DFT results

Compound; Symmetry; Case; Method; Remark; Result; experiment
monoclinic GeSi₂; C2/m; ε_biax = +3% in the (001) plane; GFN1-xTB (tight binding); without LO-TO splitting; highest optical phonon frequency at Γ 397 cm^-1; -
trigonal MoS₂Se₂Ta; P3m1; at 4.5 GPa; PBE+D3(BJ); -; cell volume per atom 18.0 Å³/atom; -
monoclinic BaLaSi₄; P2/m; -; WC; -; cell volume per atom 22.9 Å³/atom; -
orthorhombic Au₅CuSn₂; Pmm2; -; PBE; -; "mass density 13.79 g/cm^3; average distance from each atom to its closest neighbor 2.795 Å; unit-cell parameter a 4.484 Å; cell length b 6.182 Å; cell parameter along the c axis 5.584 Å; average Au-site bond length (12 nearest neighbors) 3.028 Å"; -
hexagonal trivanadium tetrasulfide (V₃S₄); P6₃/m; uniaxially strained by +0.8% along [112̄0]; r²SCAN; -; "cell parameter along the c axis 3.239 Å; mass density 4.019 g/cm^3; average distance from each atom to its closest neighbor 2.334 Å; smallest first-neighbour distance of sulfur 2.315 Å; d_max from S to its first coordination shell 2.547 Å; mean transverse strain ε_trans -0.199 %"; unstrained V3S4 (P63/m): a = 9.118, c = 3.304 Å (295 K, diffraction)
tetragonal InLi₂PTe; P4/mmm; -; PET-OMat-S (machine-learned potential); -; lowest Γ-point phonon frequency excluding acoustic modes (imaginary reported as negative) 45.23 cm^-1; -
rhombohedral AgAlAu; R3m; -; WC; -; "N(E) within ~0.2 eV of EF 0.251 states/eV per atom; average electron speed at the Fermi level 10.48 10⁵ m/s"; -
rhombohedral Ni₂O₆PtTe; R3; -; MACE-MPA-0 (machine-learned potential); -; "GH 50.31 GPa; aggregate Young's modulus Y (VRH) 136.0 GPa; elastic constant C11 230.7 GPa; elastic constant C12 140.8 GPa; elastic constant C13 114.3 GPa; elastic constant C33 193.1 GPa"; -
tetragonal Co₃Ni₃Pt₂; P4̄m2; ε_biax = -1% in the (001) plane; CHGNet 0.3.0 (machine-learned potential); -; "strain energy per atom 1.089 meV atom⁻¹; mean in-plane normal stress in the tension-positive convention -1.315 GPa"; -
cubic C₃NTi₄; Pm3̄m; uniaxially strained by +1.5% along [001]; PBE; -; N(E) within ~0.2 eV of EF 0.222 states/eV per atom; -
PbTiO3; P4mm; -; GLLB-SC; doubtful; electron band mass 0.92 m_e; -
tetragonal Ge₃Si₂Sn; I4̄m2; -; PBE; -; "GH 44.78 GPa; aggregate Young's modulus Y (VRH) 108.4 GPa; elastic constant C11 129.2 GPa; elastic constant C12 17.51 GPa; elastic constant C13 40.13 GPa; elastic constant C33 108.7 GPa"; -
tetragonal FeGaMo; I4mm; uniaxially strained by +2.4% along [001]; PBEsol; doubtful; "N(E) within ~0.2 eV of EF 0.737 states/eV per atom; average electron speed at the Fermi level 2.986 10⁵ m/s; strain energy per atom 2.343 meV atom⁻¹; applied uniaxial stress (σ > 0 for tension) 2.616 GPa"; -
trigonal zirconium diselenide (ZrSe₂); P3̄m1; -; PBE+D3(BJ); -; cell volume per atom 24.3 Å³/atom; -
trigonal AlGaNSb; P3m1; -; PBE; -; cell volume per atom 18.4 Å³/atom; -
Zn4SSe3; Cm; -; Stillinger-Weber (force field); -; cell volume per atom 22.1 Å³/atom; -
orthorhombic CoGe₆Ni₂; Immm; -; PET-OMat-S (machine-learned potential); -; bulk modulus B 120 GPa; -
Zr2TiNiSi4; Pm; -1% uniaxial strain along [010]; PBE; -; "unit-cell parameter a 5.207 Å; cell length b 3.720 Å; cell parameter along the c axis 6.481 Å; mass density 5.344 g/cm^3; average distance from each atom to its closest neighbor 2.502 Å; smallest first-neighbour distance of zirconium 2.691 Å"; -
trigonal CHfNW; P3m1; uniaxially strained by +0.5% along [0001]; PBEsol; -; "unit-cell parameter a 2.969 Å; cell parameter along the c axis 5.799 Å; mass density 14.56 g/cm^3; average distance from each atom to its closest neighbor 2.206 Å; smallest first-neighbour distance of tungsten 2.160 Å; d_max from W to its first coordination shell 2.187 Å"; -
orthorhombic HgMgSe₄Zn₂; Pmm2; ε_biax = -1% in the (001) plane; PBE; -; cell volume per atom 25.9 Å³/atom; -
orthorhombic CoRhRuTa; Pmmm; uniaxially strained by +3% along [010]; PBEsol; -; lowest Γ-point phonon frequency excluding acoustic modes (imaginary reported as negative) 123.9 cm^-1; -
orthorhombic HfN₄Ti₂Zr; Cmmm; ε_biax = +1.5% in the (001) plane; PET-OMAD-S (machine-learned potential); -; "strain energy per atom 7.260 meV atom⁻¹; mean in-plane normal stress in the tension-positive convention 7.076 GPa"; -
orthorhombic ordered GeS₀.₅Se₀.₅; Pmn2₁; ε_biax = +2.4% in the (010) plane; LDA; -; calculated smallest valence-to-conduction band gap at the same k-point 0.851 eV; unstrained GeS0.5Se0.5 (alloy, Pnma): smallest direct gap 1.38 eV (polarised absorption and photoreflectance)
trigonal CMo₄N₃Zr₈; P3̄m1; -; r2SCAN+SOC; -; N(E) within ~0.4 eV of EF 0.893 states/eV per atom; -